DFT results

At the PBE level, MgZnSe2 in R3m shows an E_f of -0.96 eV per atom.
At the PBE+U level, Cs2CuCr3F12 in R-3m, #166 shows a largest single-site spin moment (m_max) of 3.020 Bohr magnetons.
According to PBE, elpasolite Cs2LiYCl6 ((110) in-plane biaxial strain of +0.5%) has a V/N of 30.1 A^3/atom. When unstrained Cs2LiYCl6 (Fm-3m) is measured, the volume is 28.82 Å³/atom (diffraction).
According to LDA, Ba2SnTiO6 in Fm-3m (remark: doubtful: it includes the strain energy of another functional's geometry) has an energy difference ΔE with respect to the P4/mmm phase of -14.29 meV per atom.
According to Stillinger-Weber (force field), wurtzite ZnS in P63mc, #186 has a V/N of 19.7 A^3/atom. Experiment gives it a volume of 19.81 Å³/atom (diffraction).
According to PBE, monoclinic Nb6C5 (-2.4% uniaxial strain parallel to [100]) has a cell parameter a of 5.363 Å, a b of 9.547 Å, a c of 5.504 Å, a density of 7.714 g/cc, a mean nearest-neighbour distance of 2.146 Å and a minimum first-shell coordination distance d_min of C of 2.106 Å. Experimentally, Nb6C5 (C2/m) has a = 5.447, b = 9.435, c = 5.447 Å (diffraction, on the paper's own axes).
At the PBEsol level, Fe2CoPt in Pmmm, #47 shows an E_f of -0.06 eV per atom.
At the PBE level, insoluble anhydrite (CaSO4) shows a V/N of 13.4 A^3/atom. Experimentally, CaSO4 (Cmcm) has a volume of 12.73 Å³/atom (diffraction).
According to SevenNet-l3i5 (machine-learned potential), HfRuSi in F-43m, #216 has an isotropic shear modulus μ (Hill approximation) of 20.45 GPa, a VRH Young's modulus of 57.82 GPa, a C11 of 167.0 GPa, a C12 of 84.37 GPa, a C44 of 12.23 GPa and a Poisson's ratio (Voigt–Reuss–Hill average) of 0.414.
According to PBEsol, Hf2ZrC3 in Immm, #71 has a V/N of 12.4 A^3/atom.
At the PBEsol level, ordered Ga0.625Al0.375P0.5As0.5 in R3m, #160 (+2% (10-10) biaxial strain, out-of-plane dimension fixed) shows a m_h* (harmonic average over directions) of 0.176 m₀, a strain energy E_s of 9.371 meV per atom and a half-trace of the in-plane stress tensor (compression negative) of 3.463 GPa.
According to PBEsol, MnSe in R-3m, #166 has a V/N of 18.6 A^3/atom. Measurements on MnSe (P63mc) find a volume of 24.70 Å³/atom (diffraction).
According to PBE+D3(BJ), LuScO2I2 in P4mm, #99 (using the LuScO2Br2 cell parameters) has a low-frequency dielectric constant of 14.3.
According to PBE+D3(BJ), Zn3SSeTe in P3m1 (-1.5% biaxial strain in the (0001) plane) has a V/N of 22.8 A^3/atom.
According to SevenNet-0 (machine-learned potential), MnFePtNi9 in P4mm, #99 has a K_0 of 199 GPa.
At the PET-OMAD-S (machine-learned potential) level, GaBSb2 in P3m1, #156 shows an isotropic shear modulus μ (Hill approximation) of 35.93 GPa, a VRH Young's modulus of 91.70 GPa, a C11 of 115.1 GPa, a C12 of 43.08 GPa, a C13 of 34.82 GPa and a C33 of 163.0 GPa.